Q: What does PET-OMat-S (machine-learned potential) give for awaruite (Ni3Fe)?
A: The mean atomic volume is 11.0 Å3/atom.
Experimentally, it has a volume of 11.14 Å³/atom (diffraction).

Task: estimate the DFT (PBEsol) result for a (110) surface slab of intermetallic Zr2MnRh (thickness ≈ 11 Å).
Answer: electron work function 4.08 eV

Task: estimate the DFT-LDA result for a neutral Se vacancy (site 3 of 5) in SnPt2SSe5 in P3m1 (36-atom cell, from the pure elements) (remark: doubtful: it includes the strain energy of another functional's geometry).
Answer: E_f 1.34 eV

Q: What does DFT (PBEsol) give for the La2SbSe(11-20) surface in R-3m (film 6.6 angstroms in thickness)?
A: The near-Fermi-level density of states (DOS, window half-width ≈ 0.2 eV) is 0.471 states/eV per atom.

Task: estimate the HSE06 hybrid DFT result for CsBiSTe in R3m.
Answer: mean atomic volume 35.5 Å3/atom

Q: What does rev-vdW-DF2 give for ordered In0.25Ga0.75Te0.5Se0.5 in P1?
A: The mean atomic volume is 29.2 Å3/atom.

Q: What does HSE06 hybrid DFT give for the manganese gallate(110) surface in C2/m (film 11.5 angstroms in thickness) (remark: not the ground state)?
A: The γ_surf is 0.93 J/m².

Q: What does HSE12 give for an isolated sheet of lead diiodide in P3m1 (3-layer)?
A: The conduction band minimum below the vacuum level is 3.56 eV.

Q: What does r2SCAN meta-GGA give for the point defect v_Ni^{0} in rubidium nickel tribromide in P63/mmc (supercell size: 30 atoms, reference: pure elements) (remark: not the ground state)?
A: The E_f is 2.96 eV.

Q: What does r2SCAN meta-GGA give for the point defect Rb_Cs in Cs2NaErF6 (cesium sodium erbium fluoride) in I4/mmm (sublattice concentration 1/6) (remark: not the ground state; doubtful: the cell isn't fully relaxed)?
A: The substitution energy is -3.21 eV.

Q: What does HSE06 hybrid DFT give for the intermetallic TaMo(100) surface in C2/m (film 4.0 angstroms in thickness)?
A: The electron work function is 4.17 eV.

Q: What does SevenNet-l3i5 (machine-learned potential) give for ordered MgPbTe0.25S0.75Se in P1?
A: The shear sound speed (polycrystalline) is 1.905 km s⁻¹ and the Debye temperature from elastic constants is 215.8 K.